Li₂Si₃B₂O₁₀ [C2] by PBE0 => atomic volume 10.2 Å^3/atom
nickel diarsenide [C2/c] by r2SCAN+rVV10 => atomic volume 17.4 Å^3/atom [observed: NiAs2 (Pnnm): volume = 16.29 Å³/atom (diffraction)]